LaInF6 [Fm-3m], +2% (001) biaxial strain by PBEsol -> atomic volume 21.9 Å³/atom
Ti3Fe2Ga [P4/mmm] by HSE06 -> bulk modulus B 175 GPa
CuAl2AsSe2 [I-4m2] by evGW0@r2SCAN -> computed smallest valence-to-conduction band gap at the same k-point 1.592 eV
1T-WS2 [P-3m1] by r2SCAN+D3(BJ) -> unit-cell parameter a 3.225 angstrom, lattice constant c 5.973 angstrom, crystallographic density D_x 7.655 g/cc, mean distance to the closest neighbouring atom 2.415 angstrom, mean bond length at the W site for 6-fold coordination 2.415 angstrom; vs observed: WS2 (C7, P63/mmc): density = 7.5 g/cm³
Zr4GaN3 [Pm-3m] by HSE06 -> computed band gap E_g 0.00 eV
InAlPSb [Pmc2_1] by HSE06 -> m_e* 0.14 m₀
Hf2Mo [Cmcm] by vdW-DF3-opt2 -> computed band gap E_g 0.00 eV
LiScAuIn [F-43m] by PET-OMat-S (machine-learned potential) -> atomic volume 18.3 Å³/atom
RbGaGeBr6 [P312] by r2SCAN -> computed smallest valence-to-conduction band gap at the same k-point 2.501 eV
C7Si [R3m] by r2SCANh+SOC -> computed band gap E_g 2.07 eV
SiSSe [Cc] by r2SCAN -> atomic volume 24.5 Å³/atom
V3B4 [Immm], uniaxial strain ε = -2% along [100] by SOGGA11 -> atomic volume 8.8 Å³/atom; vs observed: unstrained V3B4 (Immm): volume = 8.62 Å³/atom (295 K, diffraction)
10H-SiC [P3m1], uniaxial strain ε = -0.5% along [0001] by PBEsol (remark: without LO-TO splitting) -> maximum zone-center phonon frequency (no LO-TO splitting) 950 cm-1; vs observed: unstrained SiC (3-layer polytype, F-43m): highest zone-centre phonon = 795 cm⁻¹ (Raman)
Ta3Hg [Pm-3n] by PBEsol -> atomic volume 17.9 Å³/atom
gamma-Si3N4, (111) in-plane biaxial strain of +3%, no out-of-plane cell relaxation by sX-LDA -> computed band gap E_g 3.85 eV; vs observed: unstrained Si3N4 (γ, spinel, Fd-3m): band gap = 5.05 eV (direct)
YPtAuAg [I-4m2], uniaxial strain ε = +0.5% along [001] by PBEsol -> minimum optical phonon frequency ω_min at the Γ point (imaginary modes negative) 93.41 cm-1